First-principles data

## Ir7Al3 (C2/m), +1% biaxial strain in the (010) plane
r2SCAN results
V/N: 14.1 Å3/atom

## TiMo3 (Immm)
MACE-MPA-0 (machine-learned potential) results
V/N: 15.8 Å3/atom

## CuNi2IO6 (R3)
PET-OMat-S (machine-learned potential) results
V/N: 11.1 Å3/atom

## FrK2AgAu2Bi2 (C2/m)
PET-MAD-S 1.6+D3(BJ) (machine-learned potential) results
V/N: 33.3 Å3/atom

## KRb2Ag3BiSb (R3m)
PBEsol results
V/N: 32.5 Å3/atom

## C12H12S4 (P21/c), at 4 GPa
rVV10 results
V/N: 8.7 Å3/atom
experiment: C12H12S4 (P21/c) at ambient pressure: volume 10.66 Å³/atom (296 K, diffraction)

## La2TiZnAs2O2 (P-4m2), -0.75% uniaxial strain along [100]
HSE06 results
V/N: 19.1 Å3/atom

## MgSn5O6 (P4mm), at 4.5 GPa
rev-vdW-DF2 results
V/N: 15.8 Å3/atom